DFT results

Formula, Space group, System, Method, Remark, Result, measured
RuCuTi2, P4/mmm, -, DFT-PBEsol, -, "near-Fermi-level density of states (DOS, window half-width ≈ 0.2 eV) 0.954 states/eV per atom; average v_F 2.691 10⁵ m/s; shear modulus (VRH average) 66.00 GPa; E_VRH 176.6 GPa; elastic stiffness c11 278.6 GPa; elastic stiffness c12 148.9 GPa", -
LiBGeO₄, I4̄, -, DFT-PBEsol, -, calculated electronic band gap 4.64 eV, -
titanium nitride (TiN), -, +3.6% uniaxial strain parallel to [001], DFT-PBE, -, "in-plane ρλ product 5.997 10⁻¹⁶ Ω m²; ρ_0λ along c 6.325 10⁻¹⁶ Ω m²; strain-induced change in total energy 18.56 meV per atom; uniaxial stress (+ tensile, − compressive) 15.76 GPa", -
bcc Rb, -, under 4 GPa, DFT-PBEsol, -, mean atomic volume 50.5 Å³ per atom, "Rb (Im-3m) at ambient pressure: volume 88.23 Å³/atom (77 K, diffraction)"
gallium aluminum oxide (GaAlO₃), R3m, (0001)-plane biaxial strain: +1.5%, rev-vdW-DF2, -, lowest zone-centre optic mode frequency (negative when imaginary) 149.4 1/cm, -
defect chalcopyrite HgAl2Se4, I-4, -, PET-OMAD-S (machine-learned potential), -, mean atomic volume 25.3 Å³ per atom, volume 24.99 Å³/atom (diffraction)
hcp Re, -, under 6 GPa, EAM (force field), without LO-TO splitting, top zone-centre optical mode 254 1/cm, -
tantalum niobium molybdenum phosphide (TaNbMoP₃), P6̄, -, PET-OMAD-S (machine-learned potential), -, K_0 196 GPa, -
hexagonal Na3Sb, P63/mmc, -, DFT-r2SCAN, -, calculated direct band gap 1.013 eV, "band gap 1.1 eV (hexagonal, Na3As type, n-type)"
MgGeN₂, P3m1, (0001)-plane biaxial strain: -1.5%, PBE+D3, doubtful: the gap is so narrow that the bands may be inverted, hole effective mass m_h* harmonically averaged over directions 0.389 m_e, -
bcc Ba, -, under 3 GPa, DFT (LDA), -, K_0 17 GPa, Ba (Im-3m) at ambient pressure: bulk modulus 9.3 GPa (quoted experiment)
AgNO₃, R3̄c, -, DFT-PBEsol, without LO-TO splitting, top zone-centre optical mode 1307 1/cm, -
AlB2-type ScB₂, -, -, DFT-PBEsol, -, K_0 200 GPa, "bulk modulus 196 GPa (powder, high-pressure X-ray diffraction)"
thallium scandium selenide (TlScSe₂), I4/mcm, -, DFT-PBEsol, -, lowest zone-centre optic mode frequency (negative when imaginary) 16.72 1/cm, -
Na₄ClF₃, Pm3̄m, -, DFT-PBEsol, doubtful: the cell and its end members may not have kept one structure, mixing enthalpy with respect to Fm3̄m NaCl and Fm3̄m NaF 117.8 meV per atom, -
hcp Pb, -, -, DFT-PBEsol, -, "near-Fermi-level density of states (DOS, window half-width ≈ 0.2 eV) 0.547 states/eV per atom; shear modulus (VRH average) 11.12 GPa; E_VRH 30.89 GPa; Poisson's ratio ν_H in the Hill approximation 0.389; longitudinal acoustic velocity (polycrystalline average) 2.309 km s⁻¹; polycrystalline shear wave velocity 0.984 km s⁻¹", "Pb (Fm-3m): Young's modulus 16 GPa, Poisson's ratio 0.43 (isotropic), longitudinal speed of sound 1.96 km/s (298 K), transverse speed of sound 0.7 km/s (isotropic); Pb (fcc, Fm-3m): shear modulus 5.5 GPa"